## HfFeNiSi2 (Cccm)
DFT-PBEsol results
theoretical band gap: 0.0 eV

## LiMgIr4Sn4 (Pmm2)
DFT-r2SCAN results
theoretical band gap: 0.0 eV

## Ag2CdSnTeS2Se (Cm)
DFT (LDA) results
theoretical band gap: 0.0 eV

## Hf3Zr2MnGaSb2 (Amm2), spin-polarized, FM
DFT-HSE06 results
theoretical band gap: 0.0 eV

## Cs3RhF6 (R-3)
TM results
theoretical band gap: 2.6 eV

## beta-iron disilicide, (100) biaxial strain, ε = -1.5%
PBEsol0 results
theoretical band gap: 2.4 eV
experiment: unstrained FeSi2 (β, orthorhombic, Cmce): band gap 0.87 eV (298 K, direct)

## Hf2PtS6 (R-3)
PBEsol0 results
theoretical band gap: 2.8 eV

## FeCoPtNi (Pmmm)
rMS-RPBEl results
theoretical band gap: 0.0 eV

## TaIr3Al2 (P63/mmc)
r²SCAN+rVV10+SOC results
theoretical band gap: 0.0 eV

## Sn2Ge2SeTe3 (Pm), -1.6% uniaxial strain along [010]
DFT-HSE06 results
theoretical band gap: 0.7 eV

## Ga2AlP2As (I4/mmm)
optB88-vdW results
theoretical band gap: 0.0 eV

## Au3Cu3P2S8 (P1), at the lattice parameters of Ag3Cu3P2S8
DFT-HSE06 results
theoretical band gap: 2.4 eV

## Ni3In (P63/mmc), at 12 GPa
r²SCAN+rVV10 results
theoretical band gap: 0.0 eV
experiment: Ni3In (P63/mmc) at ambient pressure: band gap 0 eV (a metal, no gap)

## zinc aluminate spinel (Fd-3m), applied [001]–[110] shear of +3%
GW (G₀W₀@r²SCAN) results
theoretical band gap: 6.7 eV

## C4HAs5 (P21/c)
optPBE-vdW results
theoretical band gap: 0.6 eV

## ordered GaSb0.25As0.75 (Cm), +1.5% uniaxial deformation along [001]
B3LYP results
theoretical band gap: 0.6 eV
experiment: GaSb0.25As0.75 (alloy, F-43m): band gap 1.08 eV (film, 300 K, photoemission)

## TlFeSe2 (C2/m), -3% uniaxial deformation along [010]
optB86b-vdW results
remark: not the ground state; doubtful
theoretical band gap: 0.0 eV
experiment: unstrained TlFeSe2 (C2/m): band gap 0.68 eV (electrical conductivity vs temperature)

## PbGe2SSe2 (Imm2)
DFT-HSE06 results
theoretical band gap: 0.7 eV

## ordered ZnGa0.5In0.5 (Pmma), at the lattice parameters of Zn2GaAl
DFT-HSE06 results
theoretical band gap: 0.0 eV

## Ti2Co5NiAl4 (I4/mmm), +1.5% uniaxial deformation along [001]
OFR2 results
theoretical band gap: 0.0 eV

## carbon (C2/m)
DFT-HSE06 results
theoretical band gap: 4.8 eV
experiment: C (diamond, Fd-3m): band gap 5.4 eV (298 K)

## Mg2GaN (R-3m)
DFT (LDA) results
theoretical band gap: 0.0 eV

## Pt6Cu2Zn (Fmmm)
DFT-HSE06 results
theoretical band gap: 0.0 eV

## CHI3 (P63), at 3 GPa
optPBE-vdW results
theoretical band gap: 1.6 eV

## orthorhombic zinc silicon nitride, applied [100]–[010] shear of +1.8%
DFT-r2SCAN results
theoretical band gap: 3.9 eV

## 3R-gallium monoselenide, uniaxially strained by +1.5% along [11-20], zero transverse strain
HLE17 results
theoretical band gap: 1.4 eV
experiment: unstrained GaSe (R3m): band gap 2.1 eV (Photoluminescence)

## C5H13N3O3 (P-1), +2% biaxial strain in the (001) plane, other dimensions held
TASK results
theoretical band gap: 4.6 eV

## MnPdSeS3 (Cm), +1.6% uniaxial deformation along [010]
DFT-HSE06 results
theoretical band gap: 0.0 eV

## ordered K2PtTe1.5Se0.5 (Cm), (100)-plane biaxial strain: +1.6%, cell clamped out of plane
AM05 results
theoretical band gap: 0.7 eV

## ordered MgS0.125Se0.875 (P3m1)
DFT-r2SCAN results
theoretical band gap: 3.4 eV

## InSc3O6 (Cm), at the lattice parameters of InGa3O6
DFT-PBEsol results
theoretical band gap: 3.7 eV

## YAgCuGa (F-43m)
DFT (LDA) results
theoretical band gap: 0.0 eV